Computed values

| Formula | Symmetry | System | Method | Result | measured |
|---|---|---|---|---|---|
| YHCl2 | P63/mmc, No. 194 | lattice fixed to that of LaHCl2 | rVV10 | theoretical minimum vertical band gap 3.547 eV | - |
| 2H-MoTe2 | P63/mmc | at 3 GPa | rev-vdW-DF2 | theoretical minimum vertical band gap 0.873 eV | MoTe2 (P63/mmc): smallest direct gap 1.06 eV (roughly, as the A exciton's energy, at an unstated temperature, by spectroscopic ellipsometry, on exfoliated multilayer flakes) |
| β-silicon nitride | - | +2.25% [0001]/[1-100] shear strain | LDA | theoretical minimum vertical band gap 4.302 eV | unstrained Si3N4 (c (cubic), Fd-3m): band gap 4.8 eV |
| calcium carbide | P42/mnm, No. 136 | - | vdW-DF3-opt1 | theoretical minimum vertical band gap 2.281 eV | - |
| MgCd4Se2Te3 | R3m, No. 160 | at a pressure of 6 GPa | GW (G0W0@r2SCAN) | theoretical minimum vertical band gap 1.536 eV | - |
| GaAl2As3 | Cmc21 | - | r²SCAN | theoretical minimum vertical band gap 1.710 eV | - |
| wurtzite ZnTe | P63mc | +2.25% shear strain between [0001] and [1-100] | evGW0@r2SCAN | theoretical minimum vertical band gap 2.579 eV | ZnTe (P63mc): band gap 2.3 eV (nanostructure, micro-photoluminescence of single nanowires at room temperature) |
| K4AgCl5 | R-3m, No. 166 | - | PBEsol0 | theoretical minimum vertical band gap 5.096 eV; Voigt–Reuss–Hill shear modulus 7.55 GPa; Hill Young's modulus EH 20.50 GPa; C11 30.91 GPa; C12 22.86 GPa; C13 18.69 GPa | - |